Computed values

1. Na2SbBr5 in #5: r²SCAN+rVV10 atomic volume 31 Å³ per atom
2. Au2In3 in P-3m1: r²SCAN atomic volume 23 Å³ per atom
3. BiAg3O3 in #161: optB86b-vdW atomic volume 17 Å³ per atom [measured: BiAg3O3 (I41): volume 15.83 Å³/atom (diffraction)]
4. TiNb2O7 in P1: HSE atomic volume 13 Å³ per atom
5. Cs2PtC18H18Br6 in #164: r²SCAN+rVV10 atomic volume 12 Å³ per atom
6. NdCa4O5 in #12: r²SCAN atomic volume 14 Å³ per atom
7. Lu3AsSeS in #44: r²SCAN atomic volume 21 Å³ per atom
8. ZnAg2O2 in #15: r²SCAN atomic volume 17 Å³ per atom